DFT results

With DFT-PBEsol, we obtain for tetragonal Cd₂Rh (P4/mmm) (biaxial ε_∥ = -0.8%, (001) plane) a unit-cell edge length a of 4.480 Å, a c lattice constant of 3.020 Å, a mass per unit volume of 8.975 g/cm3, a mean nearest-neighbor separation of 2.702 Å, a smallest first-neighbour distance of cadmium of 2.702 Å and a maximum first-shell Cd–neighbour separation r_max of 3.168 Å.
With DFT-PBEsol, we obtain for orthorhombic Ni₂FeMn (Cmmm) a unit-cell edge length a of 4.941 Å, a unit-cell edge length b of 7.085 Å, a c lattice constant of 2.471 Å, a mass per unit volume of 8.759 g/cm3, a mean nearest-neighbor separation of 2.471 Å and a smallest first-neighbour distance of manganese of 2.471 Å.
Calculations on monoclinic Ge₅SiP₆ (Cm) (+1.2% [100] uniaxial strain) with PBE+D3(BJ) yield a unit-cell edge length a of 14.64 Å, a unit-cell edge length b of 3.647 Å, a c lattice constant of 8.996 Å, a mass per unit volume of 4.034 g/cm3, a mean nearest-neighbor separation of 2.344 Å and a smallest first-neighbour distance of germanium of 2.358 Å.
Calculations on thortveitite-type Mn₂P₂O₇ (C2/m) with DFT (LDA) yield a unit-cell edge length a of 6.554 Å, a unit-cell edge length b of 8.445 Å, a c lattice constant of 4.513 Å, a mass per unit volume of 3.867 g/cm3, a mean nearest-neighbor separation of 1.637 Å and a lattice angle β of the conventional cell of 102.7 degrees. In experiments on it, a = 6.62, b = 8.578, c = 4.538 Å (powder, 296 K, X-ray diffraction, on the paper's own axes) and the density is 3.71 g/cm³ (monoclinic, 298 K).
Calculations on trigonal MoNbTa₂P₄ (P3m1) (biaxial ε_∥ = +1.5%, (0001) plane) with DFT-r2SCAN yield a unit-cell edge length a of 3.353 Å, a c lattice constant of 12.98 Å, a mass per unit volume of 8.868 g/cm3, a mean nearest-neighbor separation of 2.518 Å, a smallest first-neighbour distance of molybdenum of 2.482 Å and a maximum first-shell Mo–neighbour separation r_max of 2.483 Å.
With PBE+D3(BJ), we obtain for hexagonal WNbSe₄ (P6̄m2) (biaxial ε_∥ = -3.6%, (0001) plane) a unit-cell edge length a of 3.227 Å, a c lattice constant of 12.84 Å, a mass per unit volume of 8.499 g/cm3, a mean nearest-neighbor separation of 2.543 Å, a smallest first-neighbour distance of tungsten of 2.525 Å and a maximum first-shell W–neighbour separation r_max of 2.525 Å.
With DFT-PBEsol, we obtain for Ga5AlAs6 (P3m1) (+2.4% biaxial strain in the (0001) plane) a unit-cell edge length a of 4.103 Å, a c lattice constant of 19.39 Å, a mass per unit volume of 4.847 g/cm3, a mean nearest-neighbor separation of 2.456 Å, a smallest first-neighbour distance of arsenic of 2.452 Å and a maximum first-shell As–neighbour separation r_max of 2.494 Å.
Calculations on 2H-MoSSe (under an applied pressure of 1 GPa) with r²SCAN+D3(BJ) yield a unit-cell edge length a of 3.224 Å, a c lattice constant of 12.46 Å, a mass per unit volume of 6.128 g/cm3, a mean nearest-neighbor separation of 2.441 Å and a mean bond length between the Mo site and its 6 nearest neighbours of 2.460 Å.
Calculations on a sheet of TaS2 with DFT-PBE yield a unit-cell edge length a of 3.341 Å, a mean nearest-neighbor separation of 2.483 Å, a z_max − z_min of the atomic positions of 3.126 Å, a smallest first-neighbour distance of tantalum of 2.483 Å and a maximum first-shell Ta–neighbour separation r_max of 2.483 Å.
Calculations on MgGeO3 (R32) (+2.4% biaxial strain in the (0001) plane) with DFT-PBEsol yield a unit-cell edge length a of 5.132 Å, a c lattice constant of 13.19 Å, a mass per unit volume of 4.800 g/cm3, a mean nearest-neighbor separation of 1.953 Å, a smallest first-neighbour distance of magnesium of 2.011 Å and a maximum first-shell Mg–neighbour separation r_max of 2.223 Å. In the lab, unstrained MgGeO3 (ilmenite, R-3) shows a density of 4.97 g/cm³.
With PBE+U, we obtain for hexagonal Al₃RuGd₁₀ (P6₃/mmc) a unit-cell edge length a of 9.688 Å and a c lattice constant of 9.727 Å. Experimentally, Al3RuGd10 (P63/mmc) has a = 9.59, c = 9.65 Å (X-ray diffraction).
Calculations on beta-AlLi with DFT-PBEsol yield a unit-cell edge length a of 6.313 Å, a mass per unit volume of 1.791 g/cm3 and a mean nearest-neighbor separation of 2.733 Å. In experiments on it, a = 6.376 Å (NaTl type, 300 K) and the density is 1.725 g/cm³ (δ, cubic).